Computed values

Q: What does hybrid DFT (HSE06) give for Ba2Mg2As2O (P63/mmc, hexagonal) (lattice fixed to that of Ba2Mg2Sb2O)?
A: The calculated VBM–CBM gap is 1.54 eV.

Task: estimate the hybrid DFT (HSE06) result for Sc2InGaN4 (P3m1, trigonal) (+1.6% [0001] uniaxial strain).
Answer: calculated VBM–CBM gap 2.42 eV

Task: estimate the hybrid DFT (HSE06) result for TiAg2In (Fm-3m, cubic).
Answer: calculated VBM–CBM gap 0.00 eV

Task: estimate the hybrid DFT (HSE06) result for MgZn2O3 (I-4m2, tetragonal) ((110) in-plane biaxial strain of -1.5%).
Answer: calculated VBM–CBM gap 3.16 eV
When MgZn2O3 (alloy, P63mc) is measured, the band gap is 3.99 eV (film, optical transmission).

Q: What does hybrid DFT (HSE06) give for Al2S3 (R-3, rhombohedral)?
A: The calculated VBM–CBM gap is 3.20 eV.
Measurements on Al2S3 (P61) find a band gap of 4.1 eV.

Task: estimate the SOGGA11-X result for MgHgTe2 (P-4m2).
Answer: calculated VBM–CBM gap 3.06 eV

Task: estimate the hybrid DFT (HSE06) result for Cs2RbRhF6 (R-3, rhombohedral).
Answer: calculated VBM–CBM gap 4.74 eV

Task: estimate the hybrid DFT (HSE06) result for CsRb3Ni2O4 (Amm2, orthorhombic).
Answer: calculated VBM–CBM gap 3.82 eV

Q: What does DFT (LDA) give for MnFe2Co3 (P4/mmm, tetragonal) ((110) in-plane biaxial strain of +1.2%)?
A: The calculated VBM–CBM gap is 0.00 eV.

Q: What does DFT (PBEsol) give for Ga5Sc3N8 (P3m1, trigonal) (lattice fixed to that of Ga5Al3N8)?
A: The calculated VBM–CBM gap is 2.73 eV.

Q: What does TM give for MoB2 (Pmmn, orthorhombic)?
A: The calculated VBM–CBM gap is 0.00 eV.
In experiments on MoB2 (phase not stated), the band gap is 0 eV (a metal, no gap).

Q: What does GW (G₀W₀@r²SCAN) give for YCuSe2 (P2/m, monoclinic)?
A: The calculated VBM–CBM gap is 1.44 eV.

Q: What does hybrid DFT (HSE06) give for GeO2 (Pnma)?
A: The calculated VBM–CBM gap is 4.94 eV.
When GeO2 (rutile, P42/mnm) is measured, the band gap is 4.6 eV.

Task: estimate the hybrid DFT (HSE06) result for tetragonal SiS2 (I-42d, tetragonal) ((110) in-plane biaxial strain of +1.6%).
Answer: calculated VBM–CBM gap 4.26 eV

Task: estimate the hybrid DFT (HSE06) result for Zr8HfTiGa2 (I4/mmm, tetragonal).
Answer: calculated VBM–CBM gap 0.00 eV

Q: What does hybrid DFT (HSE06) give for stannite Cu2ZnGeS4?
A: The calculated VBM–CBM gap is 1.70 eV.
As measured, it has a band gap of 2.25 eV (stannite, 300 K, direct).

Q: What does HISS+SOC give for Sn2GeSi5 (P3m1, trigonal) ((0001) in-plane biaxial strain of -0.8%) (remark: doubtful)?
A: The calculated VBM–CBM gap is 0.40 eV.

Task: estimate the PBE0 result for Zn4Si3GeN8 (P1, triclinic) (under 6 GPa pressure).
Answer: calculated VBM–CBM gap 5.52 eV

Task: estimate the AM05 result for Ti3Si (Cmcm, orthorhombic).
Answer: calculated VBM–CBM gap 0.00 eV

Q: What does DFT (r2SCAN) give for Mg3TiAg4 (P4/mmm, tetragonal)?
A: The calculated VBM–CBM gap is 0.00 eV.

Q: What does MS-PBEl give for BaAg2GaGe (I-4m2)?
A: The calculated VBM–CBM gap is 0.00 eV.

Task: estimate the hybrid DFT (HSE06) result for r-BN (R3m) (+1.5% uniaxial strain along [11-20]).
Answer: calculated VBM–CBM gap 5.32 eV
Experimentally, unstrained BN (3-layer polytype, R3m) has an optical gap of 5.95 eV (8 K, micro-photoluminescence).

Q: What does hybrid DFT (HSE06) give for Ga2PAs (P3m1) (+1.12% shear strain between [11-20] and [1-100])?
A: The calculated VBM–CBM gap is 1.54 eV.
When unstrained GaP0.5As0.5 (alloy, F-43m) is measured, the band gap is 2.05 eV.

Task: estimate the DFT (r2SCAN) result for V2MoRe (F-43m, cubic) (lattice fixed to that of V2MoCr).
Answer: calculated VBM–CBM gap 0.00 eV

Task: estimate the DFT (r2SCAN) result for HfTaNi4Si4 (Cmmm, orthorhombic) (under 15 GPa pressure).
Answer: calculated VBM–CBM gap 0.00 eV

Task: estimate the HSEsol+SOC result for Ca2Zn3 (P-3m1, trigonal).
Answer: calculated VBM–CBM gap 0.00 eV

Task: estimate the DFT (r2SCAN) result for Sr4CaS5 (I4/mmm).
Answer: calculated VBM–CBM gap 2.89 eV

Task: estimate the DFT (PBEsol) result for Ga2Al2PN3 (R3m, rhombohedral).
Answer: calculated VBM–CBM gap 0.00 eV

Q: What does HISS give for Sr2Ag2SiGe (P4mm, tetragonal)?
A: The calculated VBM–CBM gap is 0.00 eV.

Task: estimate the hybrid DFT (HSE06) result for ScMoV4 (F-43m).
Answer: calculated VBM–CBM gap 0.00 eV

Task: estimate the DFT (r2SCAN) result for CsRbHOCl (P1, triclinic).
Answer: calculated VBM–CBM gap 3.77 eV

Task: estimate the SCAN0 result for NaInSnO4 (I-4).
Answer: calculated VBM–CBM gap 4.42 eV